Computed values

Nb2Ru6B [Fm-3m] / r2SCAN / enthalpy of formation -0.32 eV/atom
monoclinic PON [Cc, monoclinic] / r2SCAN / enthalpy of formation -1.28 eV/atom [measured: PON (alloy, I-42d): formation enthalpy = -371.7 kJ/mol (298 K, high-temperature solution calorimetry in sodium molybdate melt)]
monoclinic radium yttrium fluoride RaY2F8 [C2/m, monoclinic] / r2SCAN / enthalpy of formation -4.41 eV/atom
RbCoFeF6 [P-1] / r2SCAN+U / enthalpy of formation -2.67 eV/atom
hexagonal V4GeAsN2 [P-6m2, hexagonal] / r2SCAN / enthalpy of formation -0.83 eV/atom
Ca2AgSn5 [I-42m] / r2SCAN / enthalpy of formation -0.33 eV/atom
monoclinic thallium uranium neptunium sulfide Tl3UNp2S6 [C2/m, monoclinic] / r2SCAN+rVV10 / enthalpy of formation -1.44 eV/atom
Sr2Pd6InSb [C2/m] / r2SCAN / enthalpy of formation -0.60 eV/atom
hexagonal sodium calcium lutetium hydride NaCaLuH6 [P-6, hexagonal] / r2SCAN / enthalpy of formation -0.61 eV/atom
monoclinic Mg-Zr-Pd compound Mg2ZrPd8 [C2/m, monoclinic] / r2SCAN / enthalpy of formation -0.60 eV/atom
TlCuUS3 [Cmcm] / r2SCAN / enthalpy of formation -1.19 eV/atom
Ni3Au2In2 [R-3m] / r2SCAN / enthalpy of formation -0.05 eV/atom
SrSnN2 [I-42d] / r2SCAN / enthalpy of formation -0.49 eV/atom
trigonal Ta3SI7 [P3m1, trigonal] / r2SCAN+rVV10 / enthalpy of formation -0.66 eV/atom
hexagonal strontium aluminum germanide SrAlGe [P-6m2, hexagonal] / r2SCAN / enthalpy of formation -0.56 eV/atom
Cu5O2(SeO3)2Cl2 [P21/c] / r2SCAN+U / enthalpy of formation -0.86 eV/atom
tetragonal Zr-Mn-Pt compound Zr3Mn2Pt [P4/mmm, tetragonal] / r2SCAN / enthalpy of formation -0.36 eV/atom
monoclinic lithium cerium plutonium sulfide Li3Ce2PuS6 [C2/m, monoclinic] / r2SCAN / enthalpy of formation -2.00 eV/atom
triclinic C22H24CuN14O6 [P-1, triclinic] / r2SCAN+rVV10 / enthalpy of formation -0.19 eV/atom
monoclinic potassium titanium sulfide K3TiS3 [C2/m, monoclinic] / r2SCAN+rVV10 / enthalpy of formation -1.52 eV/atom
rhombohedral rubidium thallium copper bromide RbTl2Cu2Br7 [R32, rhombohedral] / r2SCAN+rVV10 / enthalpy of formation -0.74 eV/atom
orthorhombic cerium protactinium sulfide CePaS3 [Pnma, orthorhombic] / r2SCAN / enthalpy of formation -2.16 eV/atom
tetragonal Ba-Ca compound Ba4Ca5 [I4/mmm, tetragonal] / r2SCAN / enthalpy of formation 0.04 eV/atom
orthorhombic silver nickel chloride Ag2NiCl4 [Cmmm, orthorhombic] / r2SCAN+U / enthalpy of formation -0.79 eV/atom
rhombohedral scandium oxide Sc2O3 [R-3, rhombohedral] / r2SCAN / enthalpy of formation -3.76 eV/atom [measured: Sc2O3 (Ia-3): formation enthalpy = -1918.8 kJ/mol (298 K)]
triclinic C16H8Fe3N2O8S2 [P-1, triclinic] / r2SCAN+rVV10 / enthalpy of formation -0.38 eV/atom
monoclinic C7H19IN2 [P2_1, monoclinic] / r2SCAN+rVV10 / enthalpy of formation -0.23 eV/atom
tetragonal La-Mg-In compound La2MgIn9 [P4/mmm, tetragonal] / r2SCAN / enthalpy of formation -0.41 eV/atom
tetragonal Al2GeO [I-42d, tetragonal] / r2SCAN / enthalpy of formation -1.00 eV/atom
monoclinic thallium manganese neptunium sulfide Tl2MnNp2S6 [C2/m, monoclinic] / r2SCAN+rVV10 / enthalpy of formation -1.30 eV/atom
orthorhombic Hf-V-Mo compound HfV2Mo [Immm, orthorhombic] / r2SCAN / enthalpy of formation 0.04 eV/atom
V6CrMn [Amm2] / r2SCAN / enthalpy of formation -0.03 eV/atom